Ni3O4 (Cmmm, #65) was studied in r2SCAN+U, where its largest atomic magnetic moment equals 1.66 μ_B, its saturation magnetization equals 0.00 T and its energy gain of the FM state over the most stable alternative spin configuration equals -105 meV per magnetic atom.
Cu2SiTe3 (Cc, #9) was studied in r2SCAN+rVV10, where its V/N equals 25.6 Å^3/atom.
Within r2SCAN meta-GGA, Eu2RhPd (Fm-3m, #225) is found to have a V/N of 22.2 Å^3/atom.
PbIF (lead fluoroiodide) (P4/nmm, #129) was studied in HSE06+D3, where its V/N equals 25.3 Å^3/atom. As measured, it has a volume of 26.33 Å³/atom (293 K, diffraction).
Rb2Ga2SeS3 (Cm, #8) was studied in DD-r2SCANH with spin-orbit coupling, where its computed energy gap equals 4.96 eV.
K2MgCdAs2 (Ibam) was studied in HSEsol, where its computed energy gap equals 1.32 eV.
Within r2SCAN+U, FeO (iron(II) oxide) (P-62m, #189) is found to have a V/N of 10.2 Å^3/atom. In the lab, FeO (R-3m) shows a volume of 10.05 Å³/atom (10 K, diffraction).
CaLaReO6 (Aea2, #41) was studied in r2SCAN meta-GGA, where its V/N equals 15.4 Å^3/atom.
Within r2SCAN+U+rVV10, Rb2FeCl6 (Fm-3m, #225) is found to have a V/N of 25.7 Å^3/atom.
Within r2SCAN meta-GGA, BaTiFeAs2 (P4_2/mmc, #131) is found to have a V/N of 22.4 Å^3/atom.
NaBaNiH3 (P6_3/mmc, #194) was studied in r2SCAN meta-GGA, where its formation enthalpy equals -0.37 eV per atom.
MoSCl (F-43m, #216) was studied in optB88-vdW, where its magnetic moment equals 0.00 μB per atom.